DFT results

According to MACE-MPA-0 (machine-learned potential), Br substituting for I (site 2 of 4) in MoI3 in Pmmn (1 in 24) (remark: doubtful: it includes the strain energy of another functional's geometry) has a substitutional energy of -0.4 eV.

At the HSE06 level, a (11$\bar{2}$0) slab of ordered LiBaP$_{0.5}$Sb$_{0.5}$ in P$\bar{6}$m2 (7.0 Å film) shows an EA of 2.2 eV.

At the r²SCAN level, Al$_4$RhIr in C2/m shows a cell length a of 8.583 Å, a b-axis lattice constant of 3.558 Å, a c-axis lattice parameter of 5.836 Å, a density of 7.985 g/cm³, a mean nearest-neighbor separation of 2.618 Å and a β (conventional cell) of 109.8 °.

At the r2SCAN+rVV10 level, a $\mathrm{Ni_{Pb}}$ center in pyrite-type lead(IV) oxide (1 in 8) shows a calculated energy separation between the highest filled and lowest empty states of 0.124 eV.

At the PBEsol level, a $\mathrm{Fe_{Ni}}$ center in Ga$_2$NiRh$_4$Mn in P4/mmm (1 in 4) shows a density of states within about 0.4 eV of the Fermi energy of 0.720 states/eV per atom, a spin polarization near the Fermi level of 1.25 %, a net magnetic moment of the simulation cell (spin only) of 26.84 Bohr magnetons and a maximum spin magnetic moment on a single atom of 3.523 Bohr magnetons.

According to rev-vdW-DF2, a two-dimensional (2D) nanosheet of PtSnS$_2$Se$_2$ in C2/m (1 layer) has a formation energy from the elements of -0.4 eV per atom.

At the PBEsol level, the (11-20) surface of Ag4CuIn in P3m1 (4.4 Å film) (remark: doubtful) shows a density of states within about 0.2 eV of the Fermi energy of 0.349 states/eV per atom.

At the r2SCAN+rVV10 level, a (001) slab of TaO$_2$ (tantalum(IV) oxide) in P2$_1$/c (5.1 Å film) shows a calculated bandgap of 1.0 eV. In the lab, TaO2 (P42/mnm) shows a band gap of 0.3 eV (film, spectroscopic ellipsometry).

According to PBEsol, the (11-20) surface of MgSc4PdCu2 in R-3m (9.3 Å film) has a density of states within about 0.2 eV of the Fermi energy of 0.944 states/eV per atom.

At the PET-OMat-S+D3(BJ) (machine-learned potential) level, MgAl2Se3S in Cm shows a transverse acoustic velocity v$_T$ in polycrystalline form of 2.437 km s⁻¹ and an elastic-constant Debye temperature T$_D$ of 282.1 K.

At the optPBE-vdW level, ZrSc$_6$Se$_8$ in I4/mmm shows a density of states within about 0.4 eV of the Fermi energy of 0.618 states/eV per atom.

According to PBEsol+D3(BJ), BiTl$_2$Na$_2$Cs$_2$Sb in Pm (remark: doubtful: it includes the strain energy of another functional's geometry) has an energy of mixing ΔE$_{mix}$ (reference states: CsNaTlBi and CsNaTlSb, both in space group R3m) of 0.939 meV/atom.

According to HSE06, BiPO4 in Cmcm has a calculated max. energy gap near E$_F$ of 5.229 eV and a calculated energy separation between the highest filled and lowest empty states of 5.229 eV. Measurements on BiPO4 (phase not stated) find a band gap of 4.2 eV (approximate value).

According to r²SCAN, a neutral O vacancy (site 2 of 3) in VIrO5 in C2/c (28-atom cell) has a mean radial shift ⟨Δr⟩ of the defect's first neighbours (negative if inward) of -0.259 Å and a maximum host-atom displacement Δr$_{max}$ of 0.515 Å.

At the r2SCAN+rVV10 level, a $\mathrm{Ta_{Y}}$ center in orthorhombic lanthanum yttriate in Pnma (1 in 8) shows a net magnetic moment of the simulation cell (spin only) of 2 Bohr magnetons and a maximum spin magnetic moment on a single atom of 0.768 Bohr magnetons.

According to r²SCAN, a $\mathrm{Co_{Pt}}$ center in Pt$_2$Eu in Fd$\bar{3}$m (1 in 16) (remark: doubtful) has a substitutional energy of 1.5 eV.